Computed values

Task: estimate the PBEsol result for ThBa2S6 [P42/nmc, No. 137].
Answer: atomic volume 26.1 Å3/atom
As measured, it has a volume of 26.68 Å³/atom (100 K, diffraction).

Task: estimate the r²SCAN+D3(BJ)-ATM result for AlCu2 [P-3m1, No. 164].
Answer: atomic volume 12.2 Å3/atom

Task: estimate the r2SCAN result for ordered Zr1.5Ti1.5TaN [Fmmm, No. 69].
Answer: atomic volume 16.3 Å3/atom

Task: estimate the PBEsol result for TiHfN [P3m1, No. 156].
Answer: atomic volume 13.7 Å3/atom

Task: estimate the r2SCAN result for V2NbTaPbO11 [R3m, No. 160].
Answer: atomic volume 15.2 Å3/atom

Task: estimate the PBEsol result for TiRb2Br2Cl4 [I4/mmm, No. 139].
Answer: atomic volume 28.4 Å3/atom

Q: What does r2SCAN give for Al3RuNb2 [P63/mmc, No. 194]?
A: The atomic volume is 15.5 Å3/atom.

Q: What does SevenNet-0 (machine-learned potential) give for xenotime-type HoAsO4?
A: The atomic volume is 13.4 Å3/atom.